Simulation summary

Experimentally, unstrained LiTaO3 (R3c) has a volume of 10.56 Å³/atom (diffraction). DFT (PBEsol) gives LiTaO3 (R-3c) (+3% biaxial strain in the (0001) plane) a volume of 11.1 Å³ per atom.
PET-OMAD-S (machine-learned potential) predicts that zinc-blende beryllium selenide (+1% strain applied along the [110] axis) has a volume of 17.0 Å³ per atom.
DFT (PBE) predicts that B2 rhodium aluminide (No. 221) (external pressure of 7.5 GPa) has a volume of 13.0 Å³ per atom.
DFT (PBE) predicts that ordered In$_{0.4}$Ga$_{0.6}$Sb (No. 160) has a volume of 33.1 Å³ per atom.
In the lab, AuZr2 (I4/mmm) shows a volume of 20.52 Å³/atom (diffraction). r2SCAN meta-GGA predicts that AuZr$_2$ (No. 139) has a volume of 21.1 Å³ per atom.
r2SCAN+SOC predicts that HgZnS2 (P63mc) has a volume of 22.5 Å³ per atom.
PBE+D3(BJ) predicts that CuScAsCl (No. 160) has a volume of 22.1 Å³ per atom.
SevenNet-0 (machine-learned potential) gives Pb2ZrTiO6 (R3m) a volume of 14.0 Å³ per atom.